{"formula": "InBi", "sg": "P4/nmm", "case": "[110] axis strained by +2%, remaining dimensions unchanged", "xc": "DFT-HSE06", "remark": "doubtful: the k-mesh, or the interpolation on it, may be too coarse", "N(E) within ~0.2 eV of EF [states/eV per atom]": 0.115}
{"formula": "Ti₄C₂TeSe", "sg": "P6̄m2", "xc": "DFT-r2SCAN", "G_VRH [GPa]": 112.0, "Hill-averaged Young's modulus [GPa]": 272.1, "elastic stiffness c11 [GPa]": 301.0, "elastic stiffness c12 [GPa]": 88.80, "elastic stiffness c13 [GPa]": 86.93, "elastic stiffness c33 [GPa]": 299.6}
{"formula": "Al₂W₂O₇", "sg": "C2/m", "xc": "TASK", "N(E) within ~0.4 eV of EF [states/eV per atom]": 0.250}
{"formula": "GaNbO4", "sg": "C2/m", "case": "+4.5% biaxial strain in the (001) plane, other dimensions held", "xc": "DFT-r2SCAN", "remark": "doubtful", "directionally averaged hole effective mass (harmonic mean) [m0]": 3.956}
{"formula": "LaPtAlGe", "sg": "Cmcm", "xc": "DFT-PBEsol", "cell length a [angstrom]": 4.299, "length of lattice vector b [angstrom]": 17.87, "c lattice constant [angstrom]": 4.304, "density [g/cc]": 8.710, "mean nearest-neighbour distance [angstrom]": 2.669}
{"formula": "C₂₈H₂₆Pb₂", "sg": "P1̄", "xc": "rVV10", "frequency of the lowest Γ-point optical mode (negative values denote imaginary frequencies) [cm^-1]": 24.18}
{"formula": "In₂MnZr₂S₆", "sg": "C2/m", "xc": "DFT-HSE06", "maximum site-projected spin moment [μB]": 4.415}
{"formula": "Kr", "sg": "Fm3̄m", "case": "P = 4 GPa", "xc": "DD-RSH-CAM", "calculated min. direct gap [eV]": 11.78, "expt.": "Kr (solid, Fm-3m) at ambient pressure: band gap 11.7 eV (20 K, optical absorption)"}
{"formula": "Rb₂AgBr₇", "sg": "I4/mmm", "xc": "LAK", "volume [Å³ per atom]": 37}
{"formula": "UCuSb₂", "sg": "P4/nmm", "xc": "BEEF-vdW", "N(E) within ~0.2 eV of EF [states/eV per atom]": 1.398, "spin polarization around the Fermi energy [%]": 84.03, "maximum site-projected spin moment [μB]": 2.480}
{"formula": "Cr2B", "sg": "I4/mcm", "case": "at 3 GPa", "xc": "DFT-r2SCAN", "volume [Å³ per atom]": 9, "expt.": "Cr2B (I4/mcm) at ambient pressure: volume 9.67 Å³/atom (diffraction)"}
{"formula": "Ga₃Al₂N₄P", "sg": "R3m", "case": "P = 6 GPa", "xc": "MACE-MPA-0 (machine-learned potential)", "volume [Å³ per atom]": 12}
{"formula": "Y₂Mn₃CrSi₄", "sg": "P4̄m2", "xc": "DFT-PBEsol", "volume [Å³ per atom]": 15}
{"formula": "MgRu₄Ga₃", "sg": "R3̄m", "case": "using the MgCo₄Ga₃ cell parameters", "xc": "DFT-PBEsol", "calculated energy gap [eV]": 0.0}
{"formula": "RbNaCdTe2", "sg": "P2/m", "xc": "DFT-PBEsol", "density [g/cc]": 4.553, "mean nearest-neighbour distance [angstrom]": 3.101}
{"formula": "FePt₄Ni₂Pd", "sg": "Pm", "xc": "DFT-r2SCAN", "volume [Å³ per atom]": 14}
{"formula": "Al₇P₆Sb", "sg": "Cm", "case": "[010] axis strained by +1.5%, remaining dimensions unchanged", "xc": "PET-OMat-S (machine-learned potential)", "ΔE vs. the undeformed cell [meV/atom]": 1.950, "uniaxial stress (tension positive) [GPa]": 1.894}
{"formula": "SrBF₅", "sg": "Pmn2₁", "xc": "AM05", "remark": "doubtful: it includes the strain energy of another functional's geometry", "formation energy from the elements [eV atom⁻¹]": -3.3}
{"formula": "Magnéli phase V₈O₁₅", "case": "[010] axis strained uniaxially by +2.25%", "xc": "DFT-r2SCAN", "N(E) within ~0.4 eV of EF [states/eV per atom]": 0.400, "spin polarization around the Fermi energy [%]": 99.81, "maximum site-projected spin moment [μB]": 1.222, "ΔE vs. the undeformed cell [meV/atom]": 4.530, "uniaxial stress (tension positive) [GPa]": 6.627}
{"formula": "Pt₃Sn", "sg": "Fm3̄m", "xc": "DFT-HSE06", "remark": "doubtful: it includes the strain energy of another functional's geometry", "formation energy from the elements [eV atom⁻¹]": -0.4, "expt.": "Pt3Sn (Pm-3m): formation enthalpy -200.8 kJ/mol (298 K, direct calorimetry)"}
{"formula": "PdCoSn", "sg": "P4/nmm", "xc": "MACE-MPA-0 (machine-learned potential)", "frequency of the lowest Γ-point optical mode (negative values denote imaginary frequencies) [cm^-1]": 18.67}
{"formula": "WPtGe", "sg": "Pnma", "xc": "DFT-PBEsol", "θD^el [K]": 275.2}
{"formula": "MgRh₂CoC", "sg": "P4/mmm", "xc": "RPA@PBEsol", "remark": "doubtful: it includes the strain energy of another functional's geometry", "formation energy from the elements [eV atom⁻¹]": -0.2}
{"formula": "LiNbF6", "sg": "R-3", "xc": "SevenNet-l3i5 (machine-learned potential)", "remark": "doubtful", "formation energy from the elements [eV atom⁻¹]": -3.1}